[revPBE] WReO6 in Pmma: near-Fermi-level density of states (DOS, window half-width ≈ 0.4 eV) = 0.132 states/eV per atom
[vdW-DF-cx] AsCNb2 MAX phase, neutral As interstitial, 32-atom simulation cell: near-Fermi-level density of states (DOS, window half-width ≈ 0.4 eV) = 0.390 states/eV per atom
[DFT (PBEsol)] BGaSb2 in P3m1, #156: near-Fermi-level density of states (DOS, window half-width ≈ 0.4 eV) = 0.129 states/eV per atom
[optB88-vdW] Si2GeSn in P3m1, neutral Sn-on-Ge antisite, 36-atom cell: near-Fermi-level density of states (DOS, window half-width ≈ 0.4 eV) = 0.073 states/eV per atom
[rev-vdW-DF2] NbSe3TeW in P3m1, #156, Bi replacing Nb, 1 in every 4 substituted (remark: doubtful): near-Fermi-level density of states (DOS, window half-width ≈ 0.4 eV) = 0.330 states/eV per atom
[DFT (LDA)] Ti2CN in Pmm2, neutral N interstitial, 32-atom cell: near-Fermi-level density of states (DOS, window half-width ≈ 0.4 eV) = 0.594 states/eV per atom
[DFT (PBEsol)] germanium-IV: near-Fermi-level density of states (DOS, window half-width ≈ 0.4 eV) = 0.209 states/eV per atom
[DFT (PBEsol)] IrO2 in Pa-3, Cr substituting for Ir, 1 in 8: near-Fermi-level density of states (DOS, window half-width ≈ 0.4 eV) = 0.536 states/eV per atom, near-EF spin polarization = 9.20 %, net spin magnetic moment per cell = 0.400 Bohr magnetons, max. atomic spin moment ms = 1.699 Bohr magnetons
[DFT (r2SCAN)] HfNW in P31m, #157: near-Fermi-level density of states (DOS, window half-width ≈ 0.4 eV) = 0.297 states/eV per atom
[DFT (LDA)] HfN3Zr2 in P-6m2, #187, W replacing Hf, 25% W doping: near-Fermi-level density of states (DOS, window half-width ≈ 0.4 eV) = 0.305 states/eV per atom
[DFT (PBEsol)] AsNb4P3 in C2, #5: near-Fermi-level density of states (DOS, window half-width ≈ 0.4 eV) = 0.256 states/eV per atom
[DFT (PBE)] Ni2SiZn3 in Fd-3m, #227, neutral Ni monovacancy, 24-atom simulation cell (remark: doubtful): near-Fermi-level density of states (DOS, window half-width ≈ 0.4 eV) = 0.322 states/eV per atom
[DFT (PBE)] Ba3BiGaO2Sr3 in P-4m2, #115: near-Fermi-level density of states (DOS, window half-width ≈ 0.4 eV) = 0.331 states/eV per atom
[LDA (VWN)] MnNbP in Pnma, #62: near-Fermi-level density of states (DOS, window half-width ≈ 0.4 eV) = 0.879 states/eV per atom, near-EF spin polarization = -30.87 %, max. atomic spin moment ms = 0.827 Bohr magnetons [expt.: ordered moment 1.2 μB (orthorhombic Pnma, for Mn, earlier magnetic structure determination)]
[optB88-vdW] Hf2SSeTe2 in P3m1, #156: near-Fermi-level density of states (DOS, window half-width ≈ 0.4 eV) = 0.183 states/eV per atom
[rev-vdW-DF2] AuCa4InN2 in Amm2, #38: near-Fermi-level density of states (DOS, window half-width ≈ 0.4 eV) = 0.324 states/eV per atom